{"compound": "hexagonal BaRh2Cu3", "space_group": "P6/mmm", "method": "GGA-PBEsol", "remark": "without LO-TO splitting", "highest zone-center phonon frequency [cm⁻¹]": 241}
{"compound": "cubic zinc telluride", "system": "-1.5% biaxial strain in the (001) plane", "expt.": "unstrained ZnTe (zinc blende, F-43m): highest zone-centre phonon 177 cm⁻¹ (single crystal, 300 K, off-resonance Raman)", "method": "r²SCAN", "remark": "without LO-TO splitting", "highest zone-center phonon frequency [cm⁻¹]": 181}
{"compound": "cubic PdAgZn2", "space_group": "Fm-3m", "method": "HSE", "remark": "without LO-TO splitting", "highest zone-center phonon frequency [cm⁻¹]": 168}
{"compound": "orthorhombic InGaS2Se", "space_group": "Cmc21", "system": "-0.75% uniaxial strain along [010]", "method": "rVV10", "remark": "without LO-TO splitting", "highest zone-center phonon frequency [cm⁻¹]": 353}
{"compound": "CdHg3STe3", "space_group": "Amm2", "system": "+1.6% biaxial strain in the (001) plane", "method": "AM05", "remark": "without LO-TO splitting", "highest zone-center phonon frequency [cm⁻¹]": 223}
{"compound": "B3N2P", "space_group": "I-4m2", "method": "GAM", "remark": "without LO-TO splitting", "highest zone-center phonon frequency [cm⁻¹]": 1043}
{"compound": "tetragonal ordered In0.4Ga0.6As", "space_group": "I-4m2", "expt.": "In0.4Ga0.6As (alloy, F-43m): highest zone-centre phonon 260 cm⁻¹ (far-infrared reflectivity)", "method": "r²SCAN", "remark": "without LO-TO splitting", "highest zone-center phonon frequency [cm⁻¹]": 264}
{"compound": "orthorhombic Ni2CoIn3", "space_group": "Cmmm", "method": "MACE-MPA-0 (machine-learned potential)", "remark": "without LO-TO splitting", "highest zone-center phonon frequency [cm⁻¹]": 212}
{"compound": "rhombohedral HgInPTe", "space_group": "R3m", "system": "+3% biaxial strain in the (10-10) plane, other dimensions held", "method": "r²SCAN", "remark": "without LO-TO splitting", "highest zone-center phonon frequency [cm⁻¹]": 271}
{"compound": "rhombohedral LiAuH2", "space_group": "R-3m", "system": "-3% uniaxial strain along [11-20], other dimensions held", "method": "HSE", "remark": "without LO-TO splitting", "highest zone-center phonon frequency [cm⁻¹]": 2040}
{"compound": "monoclinic HfSn3O8", "space_group": "P2/m", "method": "GGA-PBEsol", "remark": "without LO-TO splitting", "highest zone-center phonon frequency [cm⁻¹]": 754}
{"compound": "rhombohedral Li3NbS3Te", "space_group": "R3m", "system": "+2% biaxial strain in the (0001) plane, other dimensions held", "method": "r²SCAN", "remark": "without LO-TO splitting", "highest zone-center phonon frequency [cm⁻¹]": 471}
{"compound": "tetragonal Mg2ZrPt3", "space_group": "P4/mmm", "method": "MACE-MPA-0 (machine-learned potential)", "remark": "without LO-TO splitting", "highest zone-center phonon frequency [cm⁻¹]": 289}
{"compound": "trigonal Al3P2As", "space_group": "P3m1", "method": "GFN1-xTB (tight binding)", "remark": "without LO-TO splitting", "highest zone-center phonon frequency [cm⁻¹]": 414}
{"compound": "trigonal GaAl3N2P2", "space_group": "P3m1", "system": "+3% biaxial strain in the (0001) plane", "method": "MACE-MPA-0 (machine-learned potential)", "remark": "without LO-TO splitting", "highest zone-center phonon frequency [cm⁻¹]": 648}
{"compound": "rhombohedral BaPd2Sn", "space_group": "R-3m", "method": "GGA-PBEsol", "remark": "without LO-TO splitting", "highest zone-center phonon frequency [cm⁻¹]": 190}
{"compound": "tetragonal AuGaTe2", "space_group": "I-42d", "method": "BLYP+D4", "remark": "without LO-TO splitting", "highest zone-center phonon frequency [cm⁻¹]": 200}
{"compound": "monoclinic Cu2PbSTeSe", "space_group": "P21", "method": "GGA-PBEsol", "remark": "without LO-TO splitting", "highest zone-center phonon frequency [cm⁻¹]": 326}
{"compound": "tetragonal PtCu2Zn3", "space_group": "P4/mmm", "method": "r²SCAN", "remark": "without LO-TO splitting", "highest zone-center phonon frequency [cm⁻¹]": 210}
{"compound": "trigonal TiPt2S3Se3", "space_group": "P3m1", "system": "on the lattice of HfPt2S3Se3", "method": "r2SCAN+D3(BJ)", "remark": "without LO-TO splitting", "highest zone-center phonon frequency [cm⁻¹]": 329}
{"compound": "LiTiRhPb", "space_group": "F-43m", "system": "-0.5% uniaxial strain along [001]", "method": "GGA-PBEsol", "remark": "without LO-TO splitting", "highest zone-center phonon frequency [cm⁻¹]": 388}
{"compound": "rhombohedral MgHg3S2Se2", "space_group": "R3m", "method": "r²SCAN", "remark": "without LO-TO splitting", "highest zone-center phonon frequency [cm⁻¹]": 248}
{"compound": "orthorhombic Cd2MgS2Te", "space_group": "Imm2", "method": "GGA-PBEsol", "remark": "without LO-TO splitting", "highest zone-center phonon frequency [cm⁻¹]": 340}
{"compound": "TiAl3-type Pd3In", "system": "at 2.5 GPa", "method": "r²SCAN", "remark": "without LO-TO splitting", "highest zone-center phonon frequency [cm⁻¹]": 206}
{"compound": "Rb5BrI4", "space_group": "I4/mmm", "method": "r²SCAN", "remark": "without LO-TO splitting", "highest zone-center phonon frequency [cm⁻¹]": 100}
{"compound": "monoclinic VW2N3", "space_group": "Cm", "method": "GGA-PBEsol", "remark": "without LO-TO splitting", "highest zone-center phonon frequency [cm⁻¹]": 636}
{"compound": "BaPdTe", "space_group": "I41md", "method": "PET-OMAD-S (machine-learned potential)", "remark": "without LO-TO splitting", "highest zone-center phonon frequency [cm⁻¹]": 168}
{"compound": "NbVRu", "space_group": "I4mm", "method": "r²SCAN", "remark": "without LO-TO splitting", "highest zone-center phonon frequency [cm⁻¹]": 314}
{"compound": "orthorhombic Pt5Pb", "space_group": "Cmmm", "method": "HSE", "remark": "without LO-TO splitting", "highest zone-center phonon frequency [cm⁻¹]": 171}
{"compound": "Rb2Ag2SeTe", "space_group": "P-6m2", "system": "-2% biaxial strain in the (10-10) plane", "method": "GGA-PBEsol", "remark": "without LO-TO splitting", "highest zone-center phonon frequency [cm⁻¹]": 173}
{"compound": "cubic ZnPd2In", "space_group": "Fm-3m", "method": "GGA-PBEsol", "remark": "without LO-TO splitting", "highest zone-center phonon frequency [cm⁻¹]": 177}
{"compound": "tetragonal Ti2Ir", "space_group": "I4/mcm", "method": "GGA-PBEsol", "remark": "without LO-TO splitting", "highest zone-center phonon frequency [cm⁻¹]": 273}